Calculated properties

rhombohedral ScAl$_3$O$_6$ (R3, #146)
functional: SevenNet-l3i5+D3(BJ) (machine-learned potential)
atomic volume: 9.3 Å³/atom

W2MoReS8 (Pmm2), +1.5% uniaxial strain along [100]
functional: r2SCAN
average DOS within approximately ±0.4 eV of the Fermi level: 0.229 states/eV per atom

orthorhombic BaPbZr$_2$O$_6$ (Amm2, #38)
functional: PBEsol
conduction-band effective mass: 0.62 mₑ

RbGaCuN2 (P-4m2), +1% uniaxial strain along [001]
functional: PBE+D3(BJ)+SOC
average DOS within approximately ±0.2 eV of the Fermi level: 0.787 states/eV per atom

tetragonal FePd$_6$In (P4/mmm, #123)
functional: PW91
net magnetization: 0.53 μB per atom

trigonal Mg$_2$Zn$_4$S$_5$Se (P3m1, #156)
functional: PET-OMat-S (machine-learned potential)
remark: without LO-TO splitting
highest phonon wavenumber at q = 0 (without LO–TO splitting): 391 1/cm

InGaSSe, sheet
functional: HSE03
computed band gap E$_g$: 2.02 eV

trigonal W$_2$S$_3$Se (P3m1, #156)
functional: PBE+D3(BJ)
computed band gap E$_g$: 0.83 eV

monoclinic Ga$_3$P$_2$N (Cc, #9), ε_[100] = +3%, uniaxial
functional: PBEsol
lattice parameter a: 6.446 angstrom
unit-cell parameter b: 10.79 angstrom
unit cell dimension c: 6.232 angstrom
ρ$_{calc}$: 4.655 g/cm3
nearest-neighbor distance averaged over all atoms: 2.106 angstrom
shortest N nearest-neighbour distance: 1.987 angstrom

Pb2TiSnO6 (Amm2)
functional: PBEsol
computed minimum direct energy gap: 2.203 eV

tetragonal InAsAl$_2$N$_4$ (P-42m, #111)
functional: PW91
computed band gap E$_g$: 0.00 eV

hexagonal Ge$_3$C (P6$_3$mc, #186), (0001)-plane biaxial strain: +0.75%
functional: MACE-MPA-0 (machine-learned potential)
strain energy: 1.089 meV/atom
average in-plane normal stress (+ tensile, − compressive): 1.360 GPa

tetragonal Mg$_3$In$_2$O$_5$F$_2$ (I4/mmm, #139)
functional: SevenNet-l3i5 (machine-learned potential)
E$_f$: -1.93 eV per atom

hexagonal KCo$_2$In$_9$ (P6/mmm, #191), (10-10)-plane biaxial strain: +3%
functional: optB86b-vdW
average DOS within approximately ±0.4 eV of the Fermi level: 0.414 states/eV per atom

VSnS$_4$, 2D sheet, lattice parameters set to NbSnS$_4$ values
functional: PBEsol
remark: without LO-TO splitting
highest phonon wavenumber at q = 0 (without LO–TO splitting): 322 1/cm

V2N (P-3m1), on the lattice of Ta2N
functional: PBE
nearest-neighbor distance averaged over all atoms: 2.079 angstrom
avg. NN distance at the V site (3 neighbors): 2.079 angstrom

trigonal Ni$_2$SSe (P3m1, #156)
functional: SevenNet-0 (machine-learned potential)
lowest Γ-point phonon frequency excluding acoustic modes (imaginary reported as negative): 48.69 1/cm

orthorhombic Y$_3$Sc$_4$InN$_8$ (Pmmm, #47)
functional: PBEsol
Voigt–Reuss–Hill shear modulus: 128.9 GPa
E$_{VRH}$: 315.0 GPa

SrAl2ZrO6 (Imm2), at 6 GPa
functional: PBE
atomic volume: 10.3 Å³/atom

Al2SeS, sheet
functional: PET-OMAD-S (machine-learned potential)
remark: without LO-TO splitting
highest phonon wavenumber at q = 0 (without LO–TO splitting): 468 1/cm

rhombohedral NaAsSSe (R3m, #160), lattice parameters set to NaSbSSe values
functional: PBE
nearest-neighbor distance averaged over all atoms: 2.801 angstrom
avg. NN distance at the As site (6 neighbors): 2.753 angstrom

trigonal InGa$_3$Te$_4$ (P3m1, #156), ε_[1-100] = +1%, uniaxial
functional: PBE+D3(BJ)
strain energy: 0.508 meV/atom
uniaxial stress σ (positive in tension): 0.584 GPa

monoclinic Cd$_3$Ga$_2$SnO$_8$ (Cm, #8), (001)-plane biaxial strain: -1.2%
functional: PBE+D3(BJ)
remark: doubtful
hole conductivity effective mass (directional harmonic mean): 1.832 mₑ

rock-salt LaAs (Fm-3m, #225), ε_[110] = +1.5%, uniaxial
functional: optB88-vdW
lowest Γ-point phonon frequency excluding acoustic modes (imaginary reported as negative): 122.8 1/cm

rhombohedral PbAl$_2$SnO$_6$ (R3, #146)
functional: MACE-MPA-0 (machine-learned potential)
atomic volume: 11.4 Å³/atom

SrTi2SnS6 (P4/mmm)
functional: PET-OMAD-S (machine-learned potential)
remark: without LO-TO splitting
highest phonon wavenumber at q = 0 (without LO–TO splitting): 402 1/cm

cubic Cs$_3$Sb (Fm-3m, #225), ε_[110] = -2.4%, uniaxial
functional: PET-OMAD-S (machine-learned potential)
atomic volume: 45.8 Å³/atom

Ni2In-type MnPtGa, ferromagnetic (10-10) sheets with alternating magnetization
functional: PBE
net magnetization: 0.00 μB per atom
observed: MnPtGa (Ni2In type, P63/mmc): saturation moment per atom = 1.05 μB (powder, magnetometry)

tetragonal HfSnSi$_2$O$_8$ (I-4m2, #119)
functional: PBE
E$_f$: -2.56 eV per atom

Ti4O5 (I4/m)
functional: PBE
atomic volume: 10.2 Å³/atom

Sr2PbTi3O9 (P4/mmm), at 4 GPa
functional: PBE
atomic volume: 12.1 Å³/atom

ErAuAl (F-43m)
functional: MACE-MPA-0 (machine-learned potential)
bulk modulus B$_0$: 68 GPa